DFT results

Formula & Space group & Case & Theory & Remark & Result & measured \\
\hline
orthorhombic Pb3SO4I2 & Amm2 & - & r2SCAN & - & heat of formation -0.98 eV/atom & - \\
rhombohedral PbHgF6 & R-3 & - & r2SCAN & without LO-TO splitting & highest-frequency Γ mode without LO–TO splitting 520 cm^-1 & - \\
orthorhombic AuCuRb2O4 & Amm2 & - & PBEsol & - & lowest zone-centre optic mode frequency (negative when imaginary) 59.38 cm^-1 & - \\
tetragonal AlInSc3N5 & I4mm & - & PBEsol & - & volume 11.0 Å³/atom & - \\
L10 VIr & P4/mmm & +0.5% biaxial strain in the (100) plane & PBEsol & - & volume 13.5 Å³/atom & unstrained VIr (P4/mmm): volume 13.79 Å³/atom (diffraction) \\
PdPtF6 & R-3 & - & SG4 & - & volume 13.8 Å³/atom & volume 13.11 Å³/atom (diffraction) \\
cubic InZr3B & Pm-3m & - & PET-MAD-S 1.6 (machine-learned potential) & - & incompressibility 118 GPa & - \\
hexagonal AlAgB4 & P6/mmm & - & LDA & - & density of states within about 0.2 eV of the Fermi energy 0.150 states/eV per atom & - \\
rhombohedral Cu2AuBa2 & R-3m & - & HSE12 & - & volume 34.6 Å³/atom & - \\
Cd3SbBr3 & Pm & - & TASK & - & effective mass of electrons 0.25 m0 & - \\
trigonal SnCsSbBr6 & P312 & - & MACE-MPA-0 (machine-learned potential) & - & incompressibility 8 GPa & - \\
monoclinic Zn3Cd2MgS6 & Cm & - & MACE-MPA-0+D3(BJ) (machine-learned potential) & - & volume 21.8 Å³/atom & - \\
rhombohedral GaNiCaSr & R3m & - & r2SCAN & - & heat of formation -0.31 eV/atom & - \\
trigonal AlRbAsH & P3m1 & - & GW (G₀W₀@HSE06) & - & theoretical min. direct gap 3.572 eV & - \\
monoclinic TiW2Ta & Pm & - & HSE06 & - & density of states within about 0.2 eV of the Fermi energy 0.731 states/eV per atom; average electron speed at the Fermi level 4.877 10⁵ m/s & - \\
InGa2AlSb4 & I-4 & - & PBEsol+D3(BJ) & doubtful: the gap is so narrow that the bands may be inverted & hole conductivity effective mass (directional harmonic mean) 0.044 m0 & - \\
monoclinic Mg4GeSe3S2 & Cm & - & HISS & - & hole conductivity effective mass (directional harmonic mean) 0.183 m0; Γ-point frequency of the computational cell's topmost phonon branch 268.1 cm^-1; mixing enthalpy with respect to I4 Mg4GeS5 and I4 Mg4GeSe5 10.57 meV atom⁻¹ & - \\
ZrRuAuZn & Pmmm & - & SevenNet-l3i5 (machine-learned potential) & without LO-TO splitting & highest-frequency Γ mode without LO–TO splitting 187 cm^-1 & - \\
3C-OsBaO3 & - & at a pressure of 16 GPa & BEEF-vdW & - & volume 12.5 Å³/atom & - \\
monoclinic AlLiTe2O8 & C2/m & - & SevenNet-0+D3(BJ) (machine-learned potential) & without LO-TO splitting & highest-frequency Γ mode without LO–TO splitting 815 cm^-1 & - \\
tetragonal PtTi2 & I4/mmm & - & r2SCAN & - & density of states within about 0.2 eV of the Fermi energy 0.534 states/eV per atom; average electron speed at the Fermi level 5.229 10⁵ m/s; polarization-averaged intraband plasma energy 5.144 eV; ab-plane unscreened plasma frequency 5.600 eV; free-carrier plasma energy in the c direction 4.083 eV; bulk resistivity × MFP, directional mean 10.56 10⁻¹⁶ Ω m² & - \\
Y2TeSe & P4mm & - & OFR2 & - & theoretical band gap 0.00 eV & - \\
Mg8Cu2AlZn & P422 & -0.5% uniaxial strain along [001] & PBEsol & - & lowest zone-centre optic mode frequency (negative when imaginary) 99.42 cm^-1 & - \\
orthorhombic CuRuO3 & Pmmm & - & r2SCAN+rVV10 & - & heat of formation -0.81 eV/atom & - \\